When ordered HfSn$_{0.5}$Si$_{0.5}$O$_{4}$ [Cmm2] (-1.5% biaxial strain in the (010) plane) is calculated with MACE-MPA-0 (machine-learned potential), the volume is 11.1 Å^3/atom.
When rutile (titanium dioxide) (-3% biaxial strain in the (001) plane) is calculated with GFN1-xTB (tight binding), the volume is 8.9 Å^3/atom. In experiments on unstrained TiO2 (P42/mnm), the volume is 10.40 Å³/atom (diffraction).
When Sn$_{8}$AuPd [C222] (-1.5% biaxial strain in the (100) plane) is calculated with PET-OMAD-S (machine-learned potential), the volume is 23.8 Å^3/atom.
When purple plague (AuAl$_{2}$) [Fm$\bar{3}$m] (at 12 GPa) is calculated with rev-vdW-DF2, the volume is 16.9 Å^3/atom. As measured, AuAl2 (Fm-3m) at ambient pressure has a volume of 18.00 Å³/atom (diffraction).
When Ti$_{2}$SnBa$_{3}$O$_{9}$ [P4/mmm] (+0.5% biaxial strain in the (100) plane) is calculated with rigid-ion Morse (force field), the volume is 13.3 Å^3/atom.
When Ti$_{2}$PbSrO$_{6}$ [P4/mmm] (-3% uniaxial strain along [001]) is calculated with PBE, the volume is 12.2 Å^3/atom.
We ran PBEsol on GaSc4N5 [I4/m] and found that its volume is 10.9 Å^3/atom.
We ran r2SCAN on ordered Ge$_{0.25}$Si$_{0.75}$O$_{2}$ [Fmm2] and found that its volume is 18.3 Å^3/atom.